DFT-r2SCAN run on hexagonal diamond Si [P63/mmc] finished: calculated band-gap energy = 0.6 eV [experimental value: band gap 1.2 eV (4-layer polytype, optical transmission)]
SCAN0 run on zinc-blende BP [F-43m], -1.6% uniaxial strain along [001] finished: calculated band-gap energy = 2.5 eV [experimental value: unstrained BP (F-43m): band gap 2.0 eV (300 K)]
r²SCAN+rVV10+SOC run on HfPt4S10 [C2/m] finished: calculated band-gap energy = 1.0 eV
DFT (LDA) run on tetragonal Nb4N5 [I4/m, tetragonal], +1.5% strain applied along the [100] axis finished: calculated band-gap energy = 0.0 eV
HSE12s+SOC run on rhombohedral Sn3Si5 [R3m, rhombohedral] finished: calculated band-gap energy = 0.0 eV
DFT (LDA) run on triclinic MgGaAlSeS2Te [P1, triclinic], +0.8% equibiaxial strain in (001) finished: calculated band-gap energy = 2.0 eV
DFT-HSE06 run on orthorhombic SnO [Pmn2_1, orthorhombic], -1% equibiaxial strain in (001) finished: calculated band-gap energy = 2.0 eV [experimental value: unstrained SnO (P4/nmm): band gap 0.7 eV (indirect, approximate)]
DD-RSH-CAM run on orthorhombic Mg2AsN3 [Cmc2_1, orthorhombic] finished: calculated band-gap energy = 5.0 eV
DFT-HSE06 run on tetragonal AgMgSn [I4mm, tetragonal], constrained to the AgInSn lattice finished: calculated band-gap energy = 0.0 eV
DFT-HSE06 run on rhombohedral LaScN2 [R3m, rhombohedral] finished: calculated band-gap energy = 0.6 eV
PBEsol+DMFT run on monoclinic Zn5NiO6 [C2/m, monoclinic], strained +3% in shear between [100] and [010] finished: calculated band-gap energy = 3.0 eV
SCAN run on tetragonal LaLi4Ag2 [I4/mmm, tetragonal], constrained to the LaPd4Ag2 lattice finished: calculated band-gap energy = 0.0 eV
DFT-PBEsol run on ilmenite-type ZnSiO3 [R-3], -1.5% uniaxial strain along [1-100] finished: calculated band-gap energy = 3.9 eV
GW (G0W0@HSE06) run on rhombohedral In2Al3N5 [R3m, rhombohedral] finished: calculated band-gap energy = 2.5 eV
DFT-HSE06 run on orthorhombic SiS2 [Pna2_1, orthorhombic], -0.75% equibiaxial strain in (001) finished: calculated band-gap energy = 4.2 eV
r²SCAN+rVV10 run on monoclinic FeCr2S4 [C2/m, monoclinic], at a pressure of 6 GPa finished: calculated band-gap energy = 0.0 eV